| formula | space group | experimental value | functional | volume [Å³/atom] |
|---|---|---|---|---|
| La<sub>5</sub>NS<sub>4</sub> | R-3m, rhombohedral | - | PBEsol | 23.0 |
| Ni<sub>3</sub>CoLa<sub>4</sub>O<sub>10</sub> | P-1, triclinic | - | HSE06 | 12.8 |
| RhSrBaO<sub>3</sub> | C2/m, monoclinic | - | r2SCAN+D3(BJ) | 15.9 |
| PdRh<sub>4</sub> | Immm, orthorhombic | - | PBEsol | 13.7 |
| proustite silver thioarsenite | - | volume 21.03 Å³/atom (300 K, diffraction) | MACE-MPA-0 (machine-learned potential) | 22.4 |
| Sc3AlN4 | P-43m | - | r²SCAN | 13.4 |
| SrPdCuGe2 | I-4m2 | - | PET-OMAD-S (machine-learned potential) | 18.7 |
| CrMo<sub>4</sub>V<sub>4</sub> | I4/mmm, tetragonal | - | PBEsol | 13.8 |
| Ca<sub>4</sub>O<sub>3</sub>F<sub>2</sub> | C2/m, monoclinic | - | r2SCAN+D4 | 15.2 |
| monoclinic Li2ZrO3 | C2/c | - | r²SCAN | 10.1 |
| U2S3OCl4 | R3m | - | r2SCAN+D3(BJ) | 25.9 |
| VSeSN3Cl2 | P-1 | - | rev-vdW-DF2 | 18.8 |
| Al<sub>2</sub>TiTa | P4/mmm, tetragonal | - | r²SCAN | 16.3 |
| InAu<sub>3</sub>Y<sub>3</sub>Mg<sub>2</sub> | Amm2, orthorhombic | - | r²SCAN | 22.6 |
| In<sub>2</sub>Pd<sub>4</sub>La | I4/mmm, tetragonal | - | PBEsol | 18.7 |
| bismuth tantalate | Cm, monoclinic | BiTaO4 (Pnna): volume 13.72 Å³/atom (diffraction) | PET-OMAD-S (machine-learned potential) | 15.1 |